B$_{6}$P (R-3m) by rVV10 -> volume 8.8 Å³ per atom
BaGa$_{4}$Se$_{7}$ (Pc) by vdW-DF2 -> volume 29.9 Å³ per atom [experiment: volume = 26.01 Å³/atom (93 K, diffraction)]
AlB2-type MnB2 (P6/mmm) by HSEsol -> Debye temperature 928 K [experiment: Debye temperature = 630 K (calorimetric, low temperature, acoustic modes only convention, low-temperature heat capacity)]
PbCu$_{2}$O$_{2}$ (C2/c), on the r2SCAN structure by HISS -> theoretical least direct gap 2.24 eV [experiment: band gap = 1.7 eV (powder, optical measurement)]
Sr$_{2}$Bi$_{2}$O$_{5}$ (Pnma) by optB88-vdW -> formation energy -2.19 eV per atom
monoclinic TlAsSe2 (P21/c) by r²SCAN0 -> theoretical band gap 2.48 eV
EuCdGeS$_{4}$ (Ama2) by r²SCAN+rVV10 -> formation energy -1.16 eV per atom
rhombohedral BiFeO3 (R3c) by PBE, Reuss's bound, as under hydrostatic pressure -> bulk modulus 89 GPa [experiment: bulk modulus = 100 GPa (powder, synchrotron XRD in a diamond anvil cell at room temperature)]